Simulation summary

| Compound | Space group | Case | Theory | Remark | Result | experiment |
|---|---|---|---|---|---|---|
| Be₃STe₃Zn | Imm2, orthorhombic | 42% unlike-species pairs, Cm ordering | HSE12 | - | hole mass (harmonic mean over directions) 0.312 m_e | - |
| CrIr₂Zn | P4/mmm, tetragonal | - | SOGGA | - | density of states within about 0.2 eV of the Fermi level 0.670 states/eV per atom; mean Fermi velocity 4.938 10⁵ m/s; shear modulus (Hill average) 141.5 GPa; Young's modulus (Hill average) 363.1 GPa; elastic constant C11 562.2 GPa; elastic constant C12 113.0 GPa | - |
| Y2Cu4As5 | I4/mmm | +1.6% uniaxial strain along [110] | PBEsol | - | theoretical band gap 0.00 eV | - |
| AgGaNiTi | F-43m, cubic | - | r2SCAN | - | volume 14.4 Å³ per atom | - |
| ZnV2O4 | I41/amd | +2% biaxial strain in the (001) plane | PBEsol | - | density of states within about 0.4 eV of the Fermi level 0.668 states/eV per atom; largest spin moment on one atom 1.528 μB; energy relative to the unstrained cell 6.026 meV/atom; mean in-plane stress, positive in tension 4.766 GPa | unstrained ZnV2O4 (I41/amd): ordered moment = 0.65 μB (for V, 1.8 K, neutron powder diffraction) |
| Al₆Co₅ | Immm, orthorhombic | +1.6% uniaxial deformation along [100] | MEAM (force field) | - | volume 12.6 Å³ per atom | - |
| Al₂Ga₂Yb | I4/mmm, tetragonal | - | r2SCAN | doubtful: two programs disagree under PBEsol | lattice constant a 4.190 Å; lattice constant c 10.90 Å | - |
| trigonal BaSi₂ | P-3m1, trigonal | -3% uniaxial deformation along [1-100] | r2SCAN | - | lattice constant a 3.974 Å; lattice constant c 5.414 Å; density 4.254 g/cm³; mean distance to the nearest neighbour 2.699 Å; shortest distance from Si to its first shell of neighbours 2.400 Å; longest distance from Si to its first shell of neighbours 2.431 Å | BaSi2 (high-pressure form, EuGe2 type, P-3m1): density = 4.26 g/cm³; unstrained BaSi2 (P-3m1): a = 4.047, c = 5.33 Å (diffraction) |
| Co₃Cu | P6₃/mmc, hexagonal | - | PET-OMat-S (machine-learned potential) | - | bulk modulus 191 GPa | - |
| BInN₂ | P3m1, trigonal | - | rev-vdW-DF2 | - | theoretical band gap 0.00 eV | - |
| δ-Al3Ni2 | P-3m1 | - | rSCAN | - | density of states within about 0.2 eV of the Fermi level 0.240 states/eV per atom | - |
| Hg₂MgTe₆Zn₃ | Pmm2, orthorhombic | - | PBEsol | without LO-TO splitting | highest zone-center phonon frequency 283 cm⁻¹ | - |